DFT results

A two-dimensional crystal of NiCoBr4 in C2/m (2 layers) was studied in AM05, where its net moment equals 0.8 μB per atom.
Pt2Ge in I4/mmm was studied in PET-OMAD-S (machine-learned potential), where its bulk modulus equals 188 GPa.
Within r2SCAN meta-GGA, Mo3WTa2 in Amm2 is found to have a density of states within about 0.2 eV of the Fermi level of 0.482 states/eV per atom.
In the lab, MoO3 (orthorhombic alpha-MoO3, Pnma) shows a smallest direct gap of 3.2 eV (nanostructure, diffuse reflectance spectroscopy). Within rev-vdW-DF2, molybdite (MoO3) is found to have a computed smallest direct gap of 2.630 eV.
The point defect Sn_Ta in NbTaTiC3 in P3m1 (1 in 4) was studied in GGA-PBEsol, where its density of states within about 0.4 eV of the Fermi level equals 0.301 states/eV per atom.
Within GGA-PBE, the (11-20) face of Ga2In3AsSb4 in R3m (4.5 Å film) is found to have a computed smallest direct gap of 1.345 eV.
Within SCAN, the point defect Va_W[0] (site 1 of 2) in MoW3Si8 in P2/m (24-atom cell, from the pure elements) (remark: doubtful: it includes the strain energy of another functional's geometry) is found to have a defect formation energy of 3.4 eV.
Within PET-OMat-S (machine-learned potential), the (010) surface of monoclinic Cu2GeS3 in Cc (16.7 Å film) is found to have a surface energy of 0.4 J/m².
When Ge2SSe (alloy, Pnma) is measured, the ionisation energy is 5.6 eV (XPS). A two-dimensional crystal of Ge2SSe in Pmc2_1 (1 layer) was studied in GGA-PBEsol, where its ionization potential equals 4.7 eV.
The (110) face of AuCoFe2 in Pmmm (8.7 Å film) was studied in DFT-LDA, where its density of states within about 0.2 eV of the Fermi level equals 1.062 states/eV per atom and its largest spin moment on one atom equals 2.737 μB.
Within GGA-PBE, the point defect As_C (site 4 of 6) in TaSiC2 in P3m1 (1 in 18) is found to have a density of states within about 0.4 eV of the Fermi level of 0.367 states/eV per atom.
Within GGA-PBEsol, Y2Sc2AlInN6 in P2/m is found to have an elastic Debye temperature of 640.5 K.
Within revPBE+D3(BJ), the point defect In_i[0] in Ga2In2SSe3 in P3m1 (under -0.5% of biaxial strain in the (0001) plane, 32-atom cell) is found to have a computed widest gap near the Fermi level of 0.476 eV and a computed gap between filled and empty levels of 0.000 eV.
Within PW91, a neutral C vacancy (next to 3 Al and 3 Hf) in Al4Hf2C5 in R-3m (33-atom cell, from the pure elements) (remark: doubtful: it includes the strain energy of another functional's geometry) is found to have a defect formation energy of 1.2 eV.
The point defect Cu_i[0] in Al2GaP2As in P3m1 (24-atom cell) was studied in GGA-PBEsol, where its largest shift of a host atom equals 0.061 Å.
Experimentally, Si (Fd-3m) has a volume of 20.02 Å³/atom (298 K, diffraction). Si was studied in r2SCAN meta-GGA, where its volume equals 20 Å³ per atom.